Computed values

AuCs3Cu2N6Zr3 (space group C222, orthorhombic) was studied in MACE-MPA-0 (machine-learned potential), where its formation energy equals -0.41 eV per atom.
Within DFT-PBEsol, Rb2NiF6 (space group Fm-3m) is found to have a volume of 16.4 Å³ per atom. Experiment gives Rb2NiF6 (Fm-3m) a volume of 16.83 Å³/atom (diffraction).
An isolated sheet of Br12LiNaNb2 (space group Pc, monoclinic) (thickness 1 layer) was studied in MACE-MPA-0+D3(BJ) (machine-learned potential), where its cleavage energy equals 0.30 J/m².
Ag2NiSn (space group Pmn21, orthorhombic) was studied in PET-OMat-S (machine-learned potential) (remark: without LO-TO splitting), where its highest zone-center phonon frequency equals 174 cm⁻¹.
cubic perovskite CaF3Rb was studied in DFT-PBE, where its mean electronic relative permittivity equals 2.119, its long-wavelength refractive index (mean over directions) equals 1.456 and its birefringence (extraordinary less ordinary index) equals 0.000.
In2GaP2As (space group Imm2) was studied in DFT-PBE, where its volume equals 25.5 Å³ per atom.
Within r2SCAN+rVV10, an isolated sheet of InTe (space group P63/mmc, hexagonal) (thickness 1 layer) (remark: doubtful) is found to have a mean electron effective mass of 0.34 electron masses.
The (11-20) surface of SnSi4C3Ge2 (space group R3m) (3.5 Å film) was studied in DFT-PBEsol (remark: doubtful: it includes the strain energy of another functional's geometry), where its surface energy equals 0.70 J/m².
Within MACE-MPA-0+D3(BJ) (machine-learned potential), SSb2Se2 (space group Pnma, orthorhombic) is found to have a volume of 26.5 Å³ per atom.
Al2AsGa2P3 (space group Fmm2, orthorhombic) was studied in DFT-PBE, where its density equals 3.484 g/cm³, its mean distance to the nearest neighbour equals 2.395 Å, its lattice constant a equals 7.871 Å, its lattice constant b equals 7.871 Å, its lattice constant c equals 11.12 Å and its mean distance from As to its 4 nearest neighbours equals 2.463 Å.
Within DFT-PBEsol, a neutral vacant Sc site (Va_Sc) (site 4 of 5) in AlInN7Sc5 (space group Cm, monoclinic) (28-atom supercell, referenced to the pure elements) is found to have a formation energy of 9.39 eV.
A substitutional As impurity at the Si site (As_Si) (site 4 of 4) in ordered W0.75Mo0.25Si2 (space group P2/m, monoclinic) (1 in every 16 substituted) was studied in DFT-PBE, where its lattice constant a equals 4.564 Å, its lattice constant b equals 4.576 Å, its lattice constant c equals 7.919 Å, its mean distance from the doped site to its 10 nearest neighbours equals 2.671 Å and its change in volume per atom equals 1.100 %.
Within DFT-PBE, the (100) surface of Ni2CuSn (space group Ama2) (6.4 Å film) (remark: doubtful: it includes the strain energy of another functional's geometry) is found to have a surface energy of 0.99 J/m².
A substitutional S impurity at the As site (S_As) in AlAsCuI (space group I212121, orthorhombic) (x_S = 12.5%) was studied in DFT-PBE, where its lattice constant a equals 5.876 Å, its lattice constant b equals 5.950 Å, its lattice constant c equals 12.13 Å, its mean distance from the doped site to its 4 nearest neighbours equals 2.377 Å and its change in volume per atom equals 0.204 %.
Within MACE-MPA-0+D3(BJ) (machine-learned potential), GaO3Sc (space group R3c, rhombohedral) is found to have a volume of 10.7 Å³ per atom.
Within DFT-PBEsol, a neutral vacant La site (Va_La) in Heusler Cu2InLa (32-atom supercell) is found to have a density of states within about 0.4 eV of the Fermi level of 0.515 states/eV per atom.
ordered TaAs0.25P0.75 (space group C2, monoclinic) was studied in PET-OMat-S (machine-learned potential), where its formation energy equals -0.81 eV per atom.
Within DFT-PBE, hexagonal Laves phase Al2Hf is found to have a lattice constant a of 5.251 Å, a lattice constant c of 8.719 Å, a density of 7.417 g/cm³, a mean distance to the nearest neighbour of 2.755 Å and a shortest distance between two atoms of 2.563 Å. Experiment gives Al2Hf (P63/mmc) a = 5.244 Å (MgZn2 type (C14)) and a density of 7.532 g/cm³ (X-ray).
Within SCAN, Hg4SeSTe2 (space group Pm) (remark: doubtful: it includes the strain energy of another functional's geometry) is found to have an energy of mixing from Hg2SeTe and Hg2STe in the P3m1 structure of -0.465 meV/atom.
Within GFN1-xTB (tight binding), As substituting for Se in MoSSe (space group P-6m2) (under +2% of biaxial strain in the (0001) plane, 1 in 8) is found to have a calculated widest gap near the Fermi level of 0.670 eV and a calculated gap between filled and empty levels of 0.000 eV. When MoSSe (P3m1) is measured, the band gap is 1.96 eV (film, 1 layer, 13 K, scanning tunnelling spectroscopy).
Within r2SCAN+D4, the (110) surface of Cu4Zn (space group I4/m) (4.1 Å film) (remark: doubtful: it includes the strain energy of another functional's geometry) is found to have a surface energy of 2.06 J/m².
A neutral vacant Ta site (Va_Ta) in ordered Ta0.5Nb0.5N (space group Imm2, orthorhombic) (36-atom supercell, referenced to the pure elements) was studied in AM05 (remark: doubtful: it includes the strain energy of another functional's geometry), where its formation energy equals 4.13 eV.
bcc Mo (110) (t_film = 13.4 Å) was studied in DFT-PBE, where its density of states within about 0.2 eV of the Fermi level equals 0.828 states/eV per atom.
CNTi2 (space group P4/mmm, tetragonal) was studied in DFT-PBEsol, where its density of states within about 0.2 eV of the Fermi level equals 0.308 states/eV per atom and its mean Fermi velocity equals 6.089 10⁵ m/s.
Within DFT (LDA), a neutral S-on-W antisite (S_W) in a sheet of S2W (36-atom supercell) is found to have an electron affinity of 5.10 eV.
Within DFT-PBEsol, ordered Hf0.75Zr0.25O2 (space group P-42m, tetragonal) is found to have a calculated widest gap near the Fermi level of 4.361 eV and a calculated gap between filled and empty levels of 4.361 eV.
Within HSE06@PBE, an isolated sheet of GaIn2Se3 (space group Cm, monoclinic) (thickness 1 layer) is found to have an electron affinity of 3.97 eV.
Within MACE-MPA-0+D3(BJ) (machine-learned potential), NbO4Y (001) (space group P21, monoclinic) (t_film = 15.8 Å) is found to have a surface energy of 2.13 J/m².
Within DFT-PBEsol, ordered AgI0.75Br0.25 (space group Pm-3m, cubic) is found to have a transverse speed of sound in a polycrystal of 1.371 km/s and an elastic Debye temperature of 155.7 K.
Within DFT-PBE, the (10-10) surface of LiAg (space group P63/mmc) (10.2 Å film) is found to have a surface energy of 0.66 J/m².
Within MACE-MPA-0 (machine-learned potential), a neutral As-on-Bi antisite (As_Bi) in AsBiGa2 (space group P-4m2, tetragonal) (32-atom supercell, referenced to the pure elements) is found to have a formation energy of -0.58 eV.
ordered RbBr0.5I0.5 (space group P4/mmm, tetragonal) was studied in DFT-PBEsol, where its volume equals 37.6 Å³ per atom.